DFT results

crystal	space group	system	method	remark	result	measured
BN	P-6m2	+4.5% biaxial strain in the (0001) plane	HSE06@PBE	-	computed energy band gap 5.4 eV	unstrained BN (P-6m2): optical gap = 6.04 eV (deep-UV cryogenic micro-photoluminescence of the exciton)
AlB2N3	No. 38	-	rev-vdW-DF2	doubtful	harmonic average of the effective mass of holes over crystal directions 1.071 m₀	-